First-principles data

tetragonal CoZrP2 in No. 129 (under uniaxial strain of +3% in the [001] direction) was studied in MACE-MPA-0 (machine-learned potential), where its strain energy equals 5.959 meV atom⁻¹ and its uniaxial stress (+ tensile, − compressive) equals 4.717 GPa.
When MgO (periclase, Fm-3m) is measured, the density is 3.58 g/cm³ (298 K). Within rVV10, tetragonal magnesium oxide (MgO) in No. 123 is found to have a calculated density of 2.110 g cm⁻³, an average nearest-neighbour interatomic distance of 2.000 Å, a lattice parameter a of 2.828 Å and an average of the 4 shortest interatomic distances from the Mg site of 2.000 Å.
A free-standing 2D crystal of BiSbTe3 (+1.6% in-plane biaxial strain) was studied in GGA-PBEsol, where its frequency of the lowest Γ-point optical mode (negative values denote imaginary frequencies) equals 42.49 1/cm.
trigonal HfReS2Te2 in No. 156 (lattice parameters set to MoReS2Te2 values) was studied in PBE+D3(BJ), where its average nearest-neighbour interatomic distance equals 2.560 Å and its average of the 6 shortest interatomic distances from the Hf site equals 2.702 Å.
trigonal In2AlAsSb2 in No. 156 was studied in SevenNet-l3i5+D3(BJ) (machine-learned potential), where its volume equals 31 A^3/atom.
Within MACE-MPA-0+D3(BJ) (machine-learned potential), a free-standing 2D crystal of CoNbS4 (+1.5% uniaxial strain along the shortest lattice vector, other dimensions fixed) is found to have a strain energy of 2.614 meV atom⁻¹ and an in-plane uniaxial stress (+ tensile, − compressive) of 1.886 N/m.
hexagonal BaSrMn2O6 in No. 187 was studied in r²SCAN (remark: not the ground state), where its largest on-site spin moment equals 2.806 Bohr magnetons.
monoclinic Y2Sc3AlN6 in No. 8 was studied in PET-OMAD-S (machine-learned potential), where its incompressibility equals 180 GPa.
Experiment gives MnAs2O6 (P-31m) a = 4.796, c = 4.692 Å (neutron powder diffraction). trigonal MnAs2O6 in No. 162 was studied in GGA-PBE, where its lattice parameter a equals 4.885 Å, its lattice parameter c equals 4.738 Å, its calculated density equals 5.102 g cm⁻³ and its average nearest-neighbour interatomic distance equals 1.908 Å.
Li3Ga in Fm-3m (on the lattice of Li3Ag) was studied in LDA, where its incompressibility equals 28 GPa.
rhombohedral Mn2NiPdSb2 in No. 160 was studied in GGA-PBEsol, where its magnetic moment equals 1.3 Bohr magnetons per atom.
In experiments on unstrained GaAs (phase not stated), the band gap is 1.43 eV (near room temperature). Within r²SCAN, wurtzite gallium arsenide in No. 186 (ε_biax = +1.2% in the (0001) plane) is found to have a calculated Eg of 0.9 eV.